According to PBEsol+D3(BJ), wurtzite InP (remark: without LO-TO splitting) has a highest-frequency Γ mode without LO–TO splitting of 339 cm-1. In the lab, InP (zinc blende, F-43m) shows a highest zone-centre phonon of 302 cm⁻¹ (confocal micro-Raman).